First-principles data

Q: What does rev-vdW-DF2 give for Sn₃Hf₂Se₁₀ [P-3m1]?
A: The hole effective mass mh* harmonically averaged over directions is 0.561 m_0.

Q: What does HSE06 give for GaNi₃Ca₂ [R-3m]?
A: The B0 is 85 GPa.

Task: estimate the PBEsol result for Fe₅Hf₄Y [P4/mmm].
Answer: density of electronic states g(E) within roughly 0.2 eV on either side of the Fermi level 0.352 states/eV per atom

Task: estimate the OFR2 result for SnSiO₄ [F-43m].
Answer: cell volume per atom 22.4 Å^3/atom

Task: estimate the PET-OMat-S+D3(BJ) (machine-learned potential) result for HgCu₂SiS₂Se₂ [Fmm2].
Answer: cell volume per atom 20.5 Å^3/atom

Task: estimate the EAM (force field) result for Ti2Cu3 [I4/mmm] (-0.5% biaxial strain in the (001) plane).
Answer: cell volume per atom 14.2 Å^3/atom
Measurements on unstrained Ti2Cu3 (I4/mmm) find a volume of 13.77 Å³/atom (diffraction).

Task: estimate the PBEsol result for InScY₂Na₄S₈ [C2/m].
Answer: calculated Eg^dir 1.141 eV

Q: What does LDA give for Ga₂Ti₆O [Fm-3m] (remark: doubtful: the gap is so narrow that the bands may be crossed or inverted)?
A: The calculated VBM–CBM gap is 0.04 eV.

Task: estimate the r2SCAN result for AuRbC₂ [P4₂/mmc].
Answer: E_f 0.08 eV atom⁻¹

Q: What does DSH give for ZnMgSrF₆ [P312]?
A: The calculated VBM–CBM gap is 11.86 eV.

Task: estimate the HSE06 result for Be₂BO₃H [R-3c] ((0001) in-plane biaxial strain of +3%) (remark: doubtful: two programs disagree under PBEsol).
Answer: E_strain 21.25 meV per atom

Task: estimate the r2SCAN+D3(BJ) result for Ge2TeSe6 [P-31m].
Answer: E_f -0.10 eV atom⁻¹